RuRhCo2 (space group R-3m); GGA-PBEsol (remark: doubtful); magnetic moment: 0.6 μB per atom
MnFe2Pt2Ni7 (space group No. 47); DFT-LDA; magnetic moment: 1.2 μB per atom
cadmium ferrite (space group No. 141), +4.5% shear strain between [110] and [001]; r²SCAN; magnetic moment: 0.0 μB per atom
RhCu (space group No. 51); PBE+D2; magnetic moment: 0.3 μB per atom
NdAlSi (space group No. 109), +1.5% biaxial strain in the (001) plane; GGA-PBE; magnetic moment: 1.1 μB per atom [expt.: unstrained NdAlSi (noncentrosymmetric tetragonal I4_1md, I41md): saturation moment per atom = 0.9667 μB (single crystal, in a saturating field, 2 K, magnetometry)]
CoAg (space group No. 166); DFT-LDA; magnetic moment: 0.8 μB per atom
Co5Ru3Si2Ge2 (space group No. 25); GGA-PBE; magnetic moment: 0.1 μB per atom
Cs2MnPtI6 (space group No. 164); GGA-PBEsol; magnetic moment: 0.3 μB per atom
FeCoGa2 (space group Pmc21); vdW-DF-cx; magnetic moment: 0.7 μB per atom
CoPd (space group R-3m); GGA-PBEsol; magnetic moment: 1.1 μB per atom [expt.: CoPd (phase not stated): saturation moment per atom = 1.16 μB]
FeNiB2 (space group Amm2); GGA-PBEsol; magnetic moment: 0.2 μB per atom
Nb3VSe8 (space group No. 156); PBE+D3(BJ); magnetic moment: 0.1 μB per atom